First-principles data

crystal  symmetry  case  method  remark  result  observed
AlBNP  R3m  neutral P vacancy, 64-atom cell  TASK  doubtful: the moment doesn't fit the electron count, so bands are partly filled on this k-mesh  total spin magnetic moment of the cell 0.778 Bohr magnetons; highest spin moment of any atom 0.149 Bohr magnetons  -
Hg$_2$Cd$_5$Te$_7$  #8  neutral antisite Hg on the Te sublattice (site 6 of 7), 42-atom cell  GGA-PBEsol  doubtful  total spin magnetic moment of the cell 0.216 Bohr magnetons; highest spin moment of any atom 0.027 Bohr magnetons  -
AlFe$_2$B$_2$(100)  #127  8.3 Å film  r2SCAN meta-GGA  -  density of states within about 0.2 eV of the Fermi energy 0.380 states/eV per atom; spin polarization near the Fermi level -9.24 %; highest spin moment of any atom 2.057 Bohr magnetons  -
YSc2Zn  P4mm  neutral Zn-on-Sc antisite (13-fold site), 32-atom cell  HSE06 hybrid DFT  -  density of states within about 0.4 eV of the Fermi energy 0.938 states/eV per atom  -
Al$_2$CuY  #12  neutral Cu vacancy (site 2 of 2), 36-atom cell, from the pure elements  r2SCAN+SOC  doubtful: it includes the strain energy of another functional's geometry  formation energy E$_f$ 1.1 eV  -
Cu$_2$Ag  #12  Au dopant on an Ag site (13-fold site), 1 in 12  HISS  -  density of states within about 0.4 eV of the Fermi energy 0.231 states/eV per atom  -
HfZrSn2Se8  P3m1  Sb substituting for Se (site 7 of 8), 1 in 32  GGA-PBEsol  doubtful: the moment doesn't fit the electron count, so bands are partly filled on this k-mesh  total spin magnetic moment of the cell 0.752 Bohr magnetons; highest spin moment of any atom 0.306 Bohr magnetons  -
W$_3$NbS$_7$Se  #8  sheet, 1 layer  rev-vdW-DF2  -  heat of formation -0.9 eV atom⁻¹  -
InSb$_4$Te$_7$  #164  -  r2SCAN+D3(BJ)  -  a-axis length 4.287 Å; length of lattice vector c 24.07 Å  -
corundum-type V$_2$O$_3$  -  -  GGA-PBEsol  doubtful  atomic volume 9 A^3/atom  volume = 9.88 Å³/atom (diffraction)
AgPdPt$_2$Mg$_4$(11-20)  #166  4.5 Å film  HSE06 hybrid DFT  doubtful  density of states within about 0.2 eV of the Fermi energy 0.302 states/eV per atom  -
Zn$_3$Pt$_4$ScSr$_2$  #21  Cu dopant on a Zn site (5-fold site), 1 in 9  vdW-DF3-opt1  -  density of states within about 0.4 eV of the Fermi energy 0.439 states/eV per atom  -
Heusler AlNi$_2$V  -  Cu dopant on a Ni site, 1 in 16  optB88-vdW  doubtful: it includes the strain energy of another functional's geometry  substitution energy E$_{sub}$ 0.6 eV  -
In$_5$N$_2$As$_2$Sb(010)  #8  4.0 Å film  HSE06 hybrid DFT  -  computed VBM–CBM gap 2.2 eV  -
Al$_3$Co$_3$Ru$_3$ZrHf$_2$  #44  -  HSE06 hybrid DFT  -  computed VBM–CBM gap 0.6 eV  -
HgCsFCl$_2$  #11  O dopant on a F site, 1 in 6  r2SCAN meta-GGA  -  a-axis length 7.494 Å; b lattice parameter 4.673 Å; length of lattice vector c 8.477 Å; ⟨d$_{NN}$⟩ at the dopant site 2.019 Å; ΔV/V (per-atom volumes) 0.640 %  -